Computed values

| formula | symmetry | case | functional | remark | result | measured |
|---|---|---|---|---|---|---|
| ScS | P6<sub>3</sub>/mmc | - | optB88-vdW | - | density of states within about 0.4 eV of the Fermi level 0.431 states/eV per atom | - |
| Zn4Ge4Te3Se | P3m1 | - | LDA | - | density of states within about 0.4 eV of the Fermi level 0.368 states/eV per atom | - |
| BaRuZnP(100) | P4/nmm | film thickness 7.9 Å | r2SCAN | - | work function 2.79 eV | - |
| In<sub>4</sub>GaAs<sub>2</sub>N<sub>3</sub> | C2/m | - | LDA | - | calculated band gap 0.00 eV | - |
| Sc3Ru2Ir | P-3m1 | (10-10) surface, 11.7 Å film | MS-PBEl | - | work function 3.62 eV | - |
| Al<sub>4</sub>Zr<sub>2</sub>C<sub>5</sub> | R-3m | F<sub>C</sub> (next to 3 Al and 3 Zr), 1 out of 20 | OFR2 | - | density of states within about 0.4 eV of the Fermi level 0.147 states/eV per atom | - |
| Zr<sub>3</sub>Fe<sub>2</sub>Ir | P4/mmm | Ag<sub>Ir</sub>, 1 out of 4 | r2SCAN | - | density of states within about 0.4 eV of the Fermi level 0.626 states/eV per atom; spin polarisation near the Fermi level 11.61 %; net spin moment of the cell 4.538 μB; largest spin moment on one atom 1.492 μB | - |
| Ti<sub>10</sub>Ge<sub>7</sub> | P-31m | Mn<sub>Ti</sub> (site 2 of 3), 1 out of 20 | PBEsol | - | substitution energy 1.10 eV | - |
| AgAlO<sub>2</sub>(110) | I-42d | film thickness 5.2 Å | HISS | doubtful: it includes the strain energy of another functional's geometry | surface energy 1.42 J/m² | - |
| V<sub>8</sub>Pt(101) | I4/mmm | film thickness 5.7 Å | HSE06 | - | calculated band gap 0.00 eV | - |
| ErTiGe | P4/nmm | - | PBEsol | - | lattice constant a 4.004 Å; lattice constant c 7.623 Å; density 7.818 g/cm³; mean distance to the nearest neighbour 2.786 Å; shortest distance between two atoms 2.713 Å | a = 4.011, c = 7.543 Å (diffraction) |
| Mg<sub>2</sub>LaAs<sub>2</sub>(10-11) | P-3m1 | film thickness 10.0 Å | PBEsol | - | work function 4.34 eV | - |
| GaSc<sub>2</sub>Al<sub>2</sub>N<sub>5</sub> | C2/m | - | PET-MAD-S 1.6+D3(BJ) (machine-learned potential) | - | bulk modulus 233 GPa | - |
| La<sub>2</sub>PtPdP<sub>2</sub> | P-6m2 | neutral V<sub>La</sub>, supercell of 24 atoms | HISS | - | density of states within about 0.4 eV of the Fermi level 0.218 states/eV per atom | - |
| HfSnPtS<sub>6</sub> | P312 | - | HSE06 | - | calculated band gap 2.18 eV | - |
| TiTa<sub>4</sub>Mo<sub>5</sub>(110) | P4/mmm | film thickness 4.5 Å | HSE06 | doubtful | density of states within about 0.2 eV of the Fermi level 1.008 states/eV per atom | - |
| Ra<sub>2</sub>CuPoO<sub>6</sub> | Fm-3m | neutral Po<sub>Cu</sub>, supercell of 40 atoms | r2SCAN+rVV10 | - | density of states within about 0.4 eV of the Fermi level 0.157 states/eV per atom | - |
| Ca<sub>5</sub>InSi<sub>2</sub> | Fmmm | neutral Si<sub>i</sub>, 32-atom cell, chemical potentials of the pure elements | MS0 | doubtful: it includes the strain energy of another functional's geometry | defect formation energy 0.80 eV | - |
| Hf<sub>3</sub>Te | P1 | P<sub>Te</sub>, 1 out of 8 | PBEsol | - | substitution energy -1.63 eV | - |
| In<sub>5</sub>Ga<sub>2</sub>As<sub>7</sub> | P1 | neutral V<sub>Ga</sub> (site 2 of 2), 28-atom cell, chemical potentials of the pure elements | TM | doubtful: it includes the strain energy of another functional's geometry | defect formation energy 3.17 eV | - |
| YPt<sub>2</sub>Pd<sub>3</sub> | R-3m | - | vdW-DF3-opt1 | - | density of states within about 0.4 eV of the Fermi level 0.805 states/eV per atom | - |
| YNi<sub>2</sub>Zn<sub>3</sub> | P6/mmm | neutral V<sub>Y</sub>, 36-atom cell, chemical potentials of the pure elements | PBEsol | - | defect formation energy 4.22 eV | - |
| Hf<sub>2</sub>ZrS<sub>4</sub>Te<sub>2</sub> | C2/m | sheet, 2-layer-thick film | r2SCAN+D3(BJ) | - | electron affinity 5.00 eV | - |
| LaRhGa | P4/nmm | (100) surface, 8.6 Å film | mBEEF | doubtful: it includes the strain energy of another functional's geometry | surface energy 0.95 J/m² | - |
| USbTe | P4/nmm | (100) surface, 4.2 Å film | PBEsol | - | surface energy 0.82 J/m² | - |
| TaPd<sub>3</sub> | P6<sub>3</sub>/mmc | - | HSE06 | doubtful: it includes the strain energy of another functional's geometry | energy of formation -0.57 eV per atom | TaPd3 (I4/mmm): formation enthalpy -144.4 kJ/mol (direct synthesis calorimetry at 1473 K) |
| CaZn<sub>3</sub>F<sub>8</sub> | Cm | - | r2SCAN | - | lattice constant a 12.44 Å; lattice constant b 3.901 Å; lattice constant c 6.498 Å | - |
| RbNbCl6 | R-3m | (11-20) surface, 14.4 Å film | HSE06 | - | surface energy 0.02 J/m² | - |
| MgCd<sub>3</sub>S<sub>2</sub>Te<sub>2</sub> | Cm | - | GLLB-SC | - | mean electron mass 0.15 electron masses | - |
| InAl<sub>2</sub>P<sub>2</sub>As(10-10) | P6<sub>3</sub>mc | film thickness 10.4 Å | PBEsol | - | surface energy 0.62 J/m² | - |
| scheelite HfGeO<sub>4</sub> | - | Li<sub>Ge</sub>, 1 out of 8 | r2SCAN | - | net spin moment of the cell 3 μB; largest spin moment on one atom 0.520 μB | - |
| Ta<sub>4</sub>Mn(110) | I4/m | film thickness 15.3 Å | HSE06 | - | work function 4.17 eV | - |